Calculated properties

Within DFT (PBEsol), RuSiY in No. 129 is found to have a D(E) averaged from about 0.2 eV below to about 0.2 eV above E_F of 0.669 states/eV per atom, a Hill-averaged shear modulus G_H of 62.69 GPa, a polycrystalline Young's modulus (Hill) of 158.8 GPa, an elastic stiffness constant C11 of 219.3 GPa, an elastic stiffness constant C12 of 76.18 GPa and an elastic stiffness constant C13 of 72.84 GPa.

Within r²SCAN0, Au3FrS2 in No. 12 is found to have a theoretical bandgap energy of 3.45 eV.

Within DFT (PBEsol), C3Si2Ti in No. 156 is found to have a V/N of 11.2 A^3/atom.

MgPb3Se2Te2 in No. 160 (+1% biaxial strain in the (10-10) plane) was studied in SevenNet-0 (machine-learned potential), where its V/N equals 30.5 A^3/atom.

Within DFT (PBEsol), LiMgO4V in No. 63 (at 2.5 GPa) is found to have a V/N of 10.5 A^3/atom. Experimentally, LiMgO4V (Cmcm) at ambient pressure has a volume of 10.80 Å³/atom (293 K, diffraction).

Within RPA@r²SCAN, Mo2Al in Fmmm is found to have a formation enthalpy of -0.06 eV/atom.

Within PET-OMat-S (machine-learned potential), Hf3Ir6LiMg2 in No. 71 is found to have a bulk modulus K of 176 GPa.

Within HSE06 hybrid DFT, ordered BaS0.5Te0.5 in No. 123 is found to have a V/N of 38.6 A^3/atom.